{"compound": "NiMo", "space_group": "P-6m2", "system": "on the lattice of NiFe", "method": "DFT (PBEsol)", "magnetic moment [μB/atom]": 0.00}
{"compound": "LiCaAlF6", "space_group": "P312", "method": "vdW-DF2", "remark": "doubtful: it includes the strain energy of another functional's geometry", "energy relative to the P-31c order [meV/atom]": 1.337}
{"compound": "cubic Ag1 Cd1", "space_group": "#221", "method": "DFT (PBE)", "remark": "doubtful", "volume [Å³/atom]": 19.5, "experiment": "volume 18.46 Å³/atom (diffraction)"}
{"compound": "trigonal Al4 As1 Ga2 P1 Sb4", "space_group": "#156", "system": "(0001) plane strained biaxially by -1.6%", "method": "PET-OMAD-S (machine-learned potential)", "volume [Å³/atom]": 25.7}
{"compound": "Tl2Te5", "space_group": "I4/m", "method": "PBE+D3(BJ)", "volume [Å³/atom]": 34.6}
{"compound": "trigonal B5 Ga1 N5 P1", "space_group": "#156", "method": "r2SCAN+D3(BJ)", "formation energy [eV/atom]": -0.45}
{"compound": "monoclinic As3 In7 P4", "space_group": "#8", "method": "PBEsol+D3(BJ)", "hole mass (harmonic mean over directions) [m_e]": 0.075}
{"compound": "trigonal N2 Ta1 Ti1", "space_group": "#156", "system": "(0001) plane strained biaxially by +0.8%", "method": "r2SCAN meta-GGA", "volume [Å³/atom]": 12.7}
{"compound": "CuPt-ordered Ga2PAs", "space_group": "R3m", "method": "r2SCAN meta-GGA", "remark": "doubtful: it includes the strain energy of another functional's geometry", "formation energy [eV/atom]": -0.47}
{"compound": "Ba2ZrPbO6", "space_group": "P4/mmm", "method": "DFT-LDA", "lowest optical phonon at the zone centre (negative if imaginary) [cm⁻¹]": -33.77, "mean electronic relative permittivity": 5.232, "long-wavelength refractive index (mean over directions)": 2.287}
{"compound": "monoclinic Cr1 O6 Se2", "space_group": "#14", "method": "r2SCAN meta-GGA", "remark": "doubtful: it includes the strain energy of another functional's geometry", "formation energy [eV/atom]": -1.22}
{"compound": "cubic perovskite KMgF3", "space_group": "Pm-3m", "method": "r2SCAN+D4", "remark": "doubtful", "hole mass (harmonic mean over directions) [m_e]": 2.494}
{"compound": "orthorhombic ordered Zn0.5Hg0.5Se0.5Te0.5", "space_group": "#25", "system": "(001) plane strained biaxially by +1.5%", "method": "DFT (PBE)", "volume [Å³/atom]": 30.3}
{"compound": "ZrSnTe4", "system": "sheet", "method": "DFT (PBE)", "work function [eV]": 5.27}
{"compound": "Y2Sc2InN5", "space_group": "C2/m", "method": "r2SCAN meta-GGA", "remark": "doubtful: it includes the strain energy of another functional's geometry", "formation energy [eV/atom]": -1.63}
{"compound": "CrPdCuAs", "space_group": "I41/amd", "method": "DFT (PBE)", "lattice constant a [Å]": 3.690, "lattice constant c [Å]": 34.30}